Calculations on tetragonal SrSnO3 (space group I4/mcm) with DFT (PBEsol) yield a volume of 13.8 Å^3/atom. In the lab, SrSnO3 (Pnma) shows a volume of 13.13 Å³/atom (diffraction).

With DFT (PBEsol), we obtain for FeCo3PtNi3 (space group P-4m2) (-0.8% uniaxial strain along [001]) a calculated band-gap energy of 0.00 eV.

Calculations on monoclinic Na₂CuSi₂O₆ (space group P2₁/c) with SevenNet-0 (machine-learned potential) (remark: without LO-TO splitting) yield a highest Γ-point phonon frequency of 988 1/cm.

Calculations on Ga5Al2P2As5 (space group R3m) (+1.5% uniaxial strain along [1-100]) with DFT (PBE) yield a length of lattice vector a of 4.053 angstrom, a c lattice constant of 68.64 angstrom, a density of 4.322 g/cm3, an average nearest-neighbor distance ⟨dNN⟩ of 2.444 angstrom, a shortest Al–neighbor distance in the first coordination shell of 2.433 angstrom and a maximum first-shell bond length around aluminum of 2.482 angstrom.